## monoclinic Mg<sub>2</sub>OS [No. 8]
GW (G₀W₀@r²SCAN) results
calculated electronic band gap: 4.3 eV

## tetragonal TiNb<sub>2</sub>Al [No. 131]
r²SCAN+D3(BJ)-ATM+SOC results
enthalpy of formation: -0.2 eV atom⁻¹

## cubic NaRa<sub>2</sub>O<sub>6</sub>Br [No. 225], -0.5% biaxial strain in the (001) plane
DFT (PBEsol) results
energy difference ΔE with respect to the unstrained lattice: 0.343 meV atom⁻¹
mean biaxial stress (tension positive): -0.772 GPa

## trigonal CAS2 (CaAl<sub>2</sub>Si<sub>2</sub>O<sub>8</sub>) [No. 147]
MACE-MPA-0 (machine-learned potential) results
average volume per atom: 13 A^3/atom
experiment: CaAl2Si2O8 (P-1): volume 12.86 Å³/atom (diffraction)